Cd4SSe2Te (R3m) by PET-OMat-S (machine-learned potential) => atomic volume 30.4 Å³ per atom
NiRu2W (I4/mmm, No. 139) by r²SCAN => atomic volume 13.4 Å³ per atom
ordered In0.5Al1.5NAs (P3m1, No. 156), +1% isotropic strain within the (11-20) plane by PET-OMAD-S (machine-learned potential) => atomic volume 17.6 Å³ per atom
ordered Rb0.5Na0.5Mg0.25Zn0.75As (Fmm2, No. 42), at 3 GPa by PET-OMat-S+D3(BJ) (machine-learned potential) => atomic volume 22.1 Å³ per atom
TiSiO4 (I41/a) by r2SCAN+rVV10+SOC => atomic volume 8.8 Å³ per atom
AgCl6GeTl (P312, No. 149) by r2SCAN+SOC => atomic volume 28.9 Å³ per atom
BaNbO6Ta (Cm, No. 8) by AM05 => atomic volume 15.6 Å³ per atom
Al2C (P63/mmc, No. 194) by r2SCAN+SOC => atomic volume 13.1 Å³ per atom
Sr4GeS5 (I4) by TM (remark: doubtful: the cell isn't fully relaxed) => atomic volume 26.2 Å³ per atom
InLiMoOs (F-43m, No. 216) by HSE12s => atomic volume 14.9 Å³ per atom
CuLaMg2P3 (P63/mmc, No. 194) by r²SCAN => atomic volume 22.2 Å³ per atom
BeMn2O8 (P-3m1, No. 164) by HSE06+D3 => atomic volume 13.1 Å³ per atom
Cd4ZnHgSe6 (Cm) by PET-OMAD-S (machine-learned potential) => atomic volume 27.2 Å³ per atom
ordered Mg0.25Cd0.25Zn0.5S0.75Se0.25 (Cm, No. 8) by GGA-PBEsol => atomic volume 22.1 Å³ per atom
MoS3 (molybdenum trisulfide) (Imma, No. 74) by r²SCAN => atomic volume 19.3 Å³ per atom
ordered Mg0.8Zn0.2O (I4/mmm, No. 139), at 9 GPa by rigid-ion Morse (force field) => atomic volume 9.0 Å³ per atom
Ag2LaZn3 (P6/mmm, No. 191) by r2SCAN-L => atomic volume 19.5 Å³ per atom
AuNb3 (Pm-3n, No. 223), -1.5% isotropic strain within the (111) plane by HSE => atomic volume 17.4 Å³ per atom; vs measured: unstrained AuNb3 (Pm-3n): volume = 17.56 Å³/atom (diffraction)
Ag2BaSi2 (I4/mmm, No. 139), +1% isotropic strain within the (110) plane by GGA-PBEsol => atomic volume 21.1 Å³ per atom
AuRuZnZr (I-4m2, No. 119) by MACE-MPA-0 (machine-learned potential) => atomic volume 16.7 Å³ per atom
S10Sn3Zr2 (P-3m1, No. 164) by rVV10 => atomic volume 23.4 Å³ per atom
BiLi2Rb4Sb (Amm2, No. 38), uniaxial [001] strain of -3% by GGA-PBEsol => atomic volume 38.7 Å³ per atom
AuCu4 (I4/mmm, No. 139) by PET-MAD-S 1.6 (machine-learned potential) => atomic volume 12.7 Å³ per atom
rock salt titanium carbide (Fm-3m, No. 225) by r2SCAN+rVV10 => atomic volume 10.1 Å³ per atom; vs measured: volume = 10.13 Å³/atom (diffraction)